Calculated properties

GGA-PBE predicts that AgInSe (space group P4/mmm, #123) (constrained to the InNaSe lattice) (remark: doubtful) has an electronic density of states near the Fermi level (within about 0.2 eV) of 0.354 states/eV per atom and an average band velocity magnitude at EF of 6.163 10⁵ m/s.

DFT-LDA gives TiMoAl6 (space group P4/mmm) (-3.6% biaxial strain in the (001) plane) an electronic density of states near the Fermi level (within about 0.2 eV) of 0.273 states/eV per atom, a strain energy Es of 43.05 meV atom⁻¹ and a mean in-plane stress σ∥ (positive = tensile) of -14.02 GPa.

rev-vdW-DF2 predicts that AuBi₂PdSn₆ (space group P2, #3) (-2.4% (100) biaxial strain) (remark: doubtful) has an electronic density of states near the Fermi level (within about 0.2 eV) of 0.404 states/eV per atom.

r²SCAN predicts that potarite (HgPd) has an electronic density of states near the Fermi level (within about 0.2 eV) of 0.260 states/eV per atom and an average band velocity magnitude at EF of 10.06 10⁵ m/s.

DFT-LDA predicts that BGaNP (space group P3m1, #156) (at a pressure of 1.5 GPa) has an electronic density of states near the Fermi level (within about 0.2 eV) of 0.147 states/eV per atom.

PBE+D3(BJ) gives BrHg₂P (space group R3m, #160) an electronic density of states near the Fermi level (within about 0.2 eV) of 0.132 states/eV per atom.

GGA-PBEsol predicts that Bi₅In (space group P6̄2m, #189) (remark: doubtful) has an electronic density of states near the Fermi level (within about 0.2 eV) of 0.573 states/eV per atom.

When NdAlGe (I41md) is measured, the ordered moment is 3.03 μB (tetragonal LaPtSi type, for Nd, 1.5 K, single crystal neutron diffraction). MS2 predicts that NdAlGe (space group I41md) has an electronic density of states near the Fermi level (within about 0.2 eV) of 0.865 states/eV per atom, a spin polarization near the Fermi level of 64.72 % and a largest local spin magnetic moment μ_spin of 2.831 Bohr magnetons.

When unstrained BiFeO3 (R3c) is measured, the ordered moment is 3.75 μB (for Fe). GGA-PBE gives rhombohedral BiFeO₃ (space group R3c, #161) (uniaxial [0001] strain of -1.6%) (remark: not the ground state) an electronic density of states near the Fermi level (within about 0.2 eV) of 0.605 states/eV per atom, a spin polarization near the Fermi level of -56.37 % and a largest local spin magnetic moment μ_spin of 2.994 Bohr magnetons.

GGA-PBE predicts that BLaPt₃ (space group P6/mmm, #191) (+1.6% equibiaxial strain in (0001), other strain components zero) has an electronic density of states near the Fermi level (within about 0.2 eV) of 0.434 states/eV per atom, a strain energy Es of 10.97 meV atom⁻¹ and a mean in-plane stress σ∥ (positive = tensile) of 5.721 GPa.

GGA-PBEsol predicts that CuF₆Hf (space group P1̄, #2) (under +3% shear between [100] and [010]) has an electronic density of states near the Fermi level (within about 0.2 eV) of 0.821 states/eV per atom and a strain energy Es of 1.343 meV atom⁻¹.

r2SCAN+rVV10 gives HfMoS3Te (space group P3m1) an electronic density of states near the Fermi level (within about 0.2 eV) of 0.529 states/eV per atom.

r²SCAN gives Se₄SnZr (space group Cmmm, #65) (at a pressure of 3 GPa) an electronic density of states near the Fermi level (within about 0.2 eV) of 0.131 states/eV per atom.

GGA-PBE gives hcp Ag (+1.5% equibiaxial strain in (0001), other strain components zero) an electronic density of states near the Fermi level (within about 0.2 eV) of 0.296 states/eV per atom, an average band velocity magnitude at EF of 13.16 10⁵ m/s, a strain energy Es of 4.892 meV atom⁻¹ and a mean in-plane stress σ∥ (positive = tensile) of 2.858 GPa.

GGA-PBEsol predicts that calcite-type BO₃V (+0.5% (0001) biaxial strain) has an electronic density of states near the Fermi level (within about 0.2 eV) of 0.405 states/eV per atom, a spin polarization near the Fermi level of 100 %, a largest local spin magnetic moment μ_spin of 1.899 Bohr magnetons, a strain energy Es of 0.555 meV atom⁻¹ and a mean in-plane stress σ∥ (positive = tensile) of 2.046 GPa.

DFT-LDA predicts that Heusler GeMnNi₂ (space group Fm3̄m, #225) (at a pressure of 10 GPa) has an electronic density of states near the Fermi level (within about 0.2 eV) of 0.665 states/eV per atom, an average band velocity magnitude at EF of 3.849 10⁵ m/s, a spin polarization near the Fermi level of -26.05 % and a largest local spin magnetic moment μ_spin of 2.978 Bohr magnetons.